Simulation summary

R-31 (space group P2<sub>1</sub>, monoclinic) | rev-vdW-DF2 | volume per atom: 13.4 Å³ per atom [measured: volume 13.39 Å³/atom (30 K, diffraction)]
TlFeSe<sub>2</sub> (space group I-4m2, tetragonal) | r²SCAN, averaged at 300 K | average effective mass of holes: 0.92 mₑ
RbNbB<sub>2</sub>O<sub>6</sub> (space group Pmn2<sub>1</sub>, orthorhombic) | DFT-r2SCAN | calculated Kane energy E<sub>P</sub> of the lowest direct interband transition: 0.01 eV
lithium metavanadate (space group C2/m, monoclinic) | DFT-r2SCAN | electronic contribution to the dielectric constant from r2SCAN: 4.29
SrAgBi<sub>2</sub>O<sub>6</sub> (space group Cmmm, orthorhombic) | DFT-r2SCAN | heat of formation: -1.33 eV/atom
SrZr(BO<sub>3</sub>)<sub>2</sub> (space group R-3, rhombohedral) | DFT-HSE06 | calculated electronic band gap: 6.49 eV
Zn3BeS4 (space group Pmm2) | DFT-HSE06 | calculated electronic band gap: 3.88 eV
antimony(III) phosphate (space group Cm, monoclinic) | DFT-HSE06 | ε(0): 12.9
CoAl<sub>2</sub> (space group Fm-3m, cubic) | DFT-r2SCAN | volume per atom: 14.7 Å³ per atom
Cs<sub>2</sub>Ba<sub>2</sub>SnTe (space group P2<sub>1</sub>/m, monoclinic) | DD-r²SCANH with spin-orbit coupling | smallest vertical gap relative to the band gap E<sub>g</sub>, both from DD-r2SCANH: 0.00 eV
WC-type ZrSe | r²SCAN+rVV10 | net magnetic moment μ: 0.00 μB per atom
Rb<sub>2</sub>AuNbS<sub>4</sub> (space group P2<sub>1</sub>/m, monoclinic) | r²SCAN+rVV10 | net magnetic moment μ: 0.00 μB per atom
Sr3SnSe4 (space group R3m) | r²SCAN+rVV10, averaged at 300 K | average effective mass of holes: 0.16 mₑ
Li<sub>5</sub>Nb<sub>5</sub>W<sub>3</sub>O<sub>24</sub> (space group R3, rhombohedral) | DFT-r2SCAN (remark: without LO-TO splitting) | highest optical phonon frequency at Γ: 964 cm⁻¹
monoclinic barium carbonate, temperature: 300 | DFT-r2SCAN | lattice contribution to the thermal conductivity at room temperature, maximized over direction (Boltzmann equation, r2SCAN functional): 2.20 W m-1 K-1 | κ<sub>L</sub> (avg., isotopically pure, 300 K, r2SCAN-BTE): 1.88 W m-1 K-1 | four-phonon contribution to the total scattering rate of heat-carrying phonons at room temperature (BTE, r2SCAN): 28 % | κ-weighted median phonon MFP (r2SCAN, BTE, 300 K): 11.0 nm
Lu<sub>2</sub>MgRh (space group Fm-3m, cubic) | r²SCAN+rVV10 | spectral width of the hyperbolic region: 0.00 eV | chroma C*: 9 | lightness in CIE L*a*b* colour space: 64 | a* value: -2 | color coordinate b*: -9 | smallest principal value of ħω_p: 4.68 eV
ScZrTiAl3 (space group R-3m) | DFT-r2SCAN | calculated density: 3.94 g/cm³ | cohesive energy: 4.68 eV/atom | DOS at the Fermi level: 0.541 per eV per atom
RbCl<sub>3</sub> (space group P4/mmm, tetragonal) | G0W0 with spin-orbit coupling | calculated electronic band gap: 4.42 eV
Cu<sub>4</sub>MgS<sub>3</sub> (space group P-43m, cubic) | DFT-HSE06 | volume per atom: 15.7 Å³ per atom
YTeCl (space group Pmmn) | r²SCAN+D4 | volume per atom: 33.4 Å³ per atom
W<sub>2</sub>MoPt (space group P2<sub>1</sub>/m, monoclinic) | time-dependent r²SCAN | position of the main maximum of −Im(1/ε) in TD-DFT: 26.3 eV
TlPaOCl<sub>4</sub> (space group C2/m, monoclinic) | r²SCAN+rVV10 | volume per atom: 26.3 Å³ per atom
LiNbRhGa (space group F-43m, cubic), start: r²SCAN | G0W0@r²SCAN | lowest direct QP gap from one-shot GW starting from r2SCAN: 1.29 eV | minimum direct gap minus fundamental gap from G0W0 on top of r2SCAN: 0.60 eV
cubic Sr2Si (space group Fm-3m) | DFT-HSE06 | calculated min. direct gap: 0.77 eV